DFT results

DFT-r2SCAN run on CaPtGe (Pnma) finished: G-modulus = 40 GPa, Young modulus = 105 GPa
DFT-r2SCAN run on hexagonal WC (P-6m2) finished: G-modulus = 296 GPa, Young modulus = 715 GPa [measured: shear modulus = 304 GPa (polycrystal, ultrasonic velocities to 14 GPa), Young's modulus = 720 GPa (hexagonal)]
DFT-r2SCAN run on Sc₃SeS₂ (Immm) finished: G-modulus = 54 GPa, Young modulus = 138 GPa
r2SCAN+rVV10 run on Ga₂SnTe (I4̄2d) finished: G-modulus = 27 GPa, Young modulus = 67 GPa
DFT-r2SCAN run on Th₂Co₆B (Fm3̄m) finished: G-modulus = 62 GPa, Young modulus = 164 GPa
DFT-r2SCAN run on ordered Mg₀.₂Zn₀.₈Se (Cmc2₁) finished: G-modulus = 26 GPa, Young modulus = 68 GPa
DFT-r2SCAN run on sodalite-type Mg₄P₆N₁₂S finished: G-modulus = 78 GPa, Young modulus = 201 GPa
DFT-r2SCAN run on La₅Ni₆ (Cmmm) finished: G-modulus = 13 GPa, Young modulus = 36 GPa
r2SCAN+rVV10 run on antiperovskite Ti₃InN finished: G-modulus = 66 GPa, Young modulus = 174 GPa
DFT-r2SCAN run on Cu₃Si (tricopper silicide) (P6₃/mmc) finished: G-modulus = 62 GPa, Young modulus = 166 GPa
DFT-r2SCAN run on Ta₂C (tantalum hemicarbide) (Pbcn) finished: G-modulus = 146 GPa, Young modulus = 373 GPa
DFT-r2SCAN run on Sm₂Fe₁₅Al₂N₃ (R3̄m) finished: G-modulus = 88 GPa, Young modulus = 222 GPa
DFT-r2SCAN run on Ta₂Nb₂C₃ (C2/m) finished: G-modulus = 157 GPa, Young modulus = 394 GPa
DFT-r2SCAN run on Sc₄ZrN₅ (I4/m) finished: G-modulus = 174 GPa, Young modulus = 414 GPa
DFT-PBEsol run on LaMg₂Bi₂ (P3̄m1) finished: G-modulus = 18 GPa, Young modulus = 47 GPa
DFT-r2SCAN run on ordered Mg₀.₇₅Cd₀.₂₅S (P4̄3m) finished: G-modulus = 20 GPa, Young modulus = 54 GPa
DFT-r2SCAN run on CaC2-type lanthanum dicarbide finished: G-modulus = 39 GPa, Young modulus = 103 GPa
r2SCAN+rVV10 run on rocksalt magnesium selenide finished: G-modulus = 48 GPa, Young modulus = 116 GPa
r2SCAN+rVV10 run on KCuTe (P63/mmc) finished: G-modulus = 23 GPa, Young modulus = 56 GPa
DFT-r2SCAN run on Co₇Pt (Fm3̄m) finished: G-modulus = 100 GPa, Young modulus = 259 GPa
r2SCAN+rVV10 run on Mg2Cd2Te3Se (P-4m2) finished: G-modulus = 14 GPa, Young modulus = 38 GPa
DFT-r2SCAN run on Nb4CrSi3 (I4/mcm) finished: G-modulus = 113 GPa, Young modulus = 283 GPa
r2SCAN+rVV10 run on Mg2Ni3Sn2 (R3m) finished: G-modulus = 49 GPa, Young modulus = 129 GPa
DFT-r2SCAN run on FeC₃O₃S (P1̄) finished: G-modulus = 3 GPa, Young modulus = 7 GPa